DFT results

ZrPd3B (Pm-3m, cubic) / GAM / calculated bandgap: 0.00 eV
Al3P2As (I-4m2, tetragonal), at a pressure of 3 GPa / r2SCAN meta-GGA / calculated bandgap: 1.76 eV
TiPtSi (P-62m, hexagonal) / TASK / calculated bandgap: 0.00 eV
CaAuZn2Sn (I4mm, tetragonal) / HISS / calculated bandgap: 0.00 eV
Zr2VFe3 (R-3m, rhombohedral), at a pressure of 4 GPa / DFT (PBEsol) / calculated bandgap: 0.00 eV
Ta5MoN6 (P-62m) / DFT (PBEsol) / calculated bandgap: 0.00 eV
Li6AsBi (P-6m2, hexagonal) / HSE06 hybrid DFT / calculated bandgap: 0.75 eV
SbSO3F (P2_1/m, monoclinic) / HSE06 hybrid DFT / calculated bandgap: 4.97 eV
Ca2ZnGa3Al4 (P-4m2, tetragonal) / HISS / calculated bandgap: 0.00 eV
FrAt (Pm-3m, cubic) / optB88-vdW / calculated bandgap: 2.60 eV
TaMo7 (Cmmm) / HSE06 hybrid DFT / calculated bandgap: 0.00 eV
CsKAuBi (Ama2) / DFT (PBEsol) / calculated bandgap: 0.95 eV
YCu3P (I4mm) / HSE06 hybrid DFT / calculated bandgap: 0.00 eV
GaAl2N3 (Immm, orthorhombic) / MN12-SX / calculated bandgap: 4.47 eV [observed: GaAl2N3 (alloy, P63mc): band gap = 4.87 eV (film, optical transmittance and reflectance)]
NaCl-type InSe, +2% uniaxial deformation along [001] / rev-vdW-DF2 / calculated bandgap: 0.00 eV [observed: unstrained InSe (hexagonal): band gap = 1.32 eV (30 K)]
zincblende CdS, +2.4% uniaxial deformation along [111] / HSE06 hybrid DFT / calculated bandgap: 1.72 eV [observed: unstrained CdS (sphalerite, F-43m): band gap = 2.42 eV (298 K)]
Nb5WSn2 (P-4m2, tetragonal) / HSE06 hybrid DFT / calculated bandgap: 0.00 eV
Ga2BN2As (Imm2, orthorhombic) / DD-r2SCANH / calculated bandgap: 1.74 eV
chalcopyrite MgGeP2 / HSE06 hybrid DFT / calculated bandgap: 2.12 eV [observed: MgGeP2 (sphalerite, F-43m): band gap = 2.0 eV]
Ta4Nb3 (R-3m, rhombohedral) / r2SCAN meta-GGA / calculated bandgap: 0.00 eV
BaRh2O6 (P-31m, trigonal) / HSE06 hybrid DFT / calculated bandgap: 0.00 eV
Heusler TiCu2Al / DFT-LDA / calculated bandgap: 0.00 eV
RePd2 (Cmcm, orthorhombic), lattice parameters set to ReNi2 values / HISS / calculated bandgap: 0.00 eV
Mg2PbS3 (P-3m1, trigonal) / TASK / calculated bandgap: 2.13 eV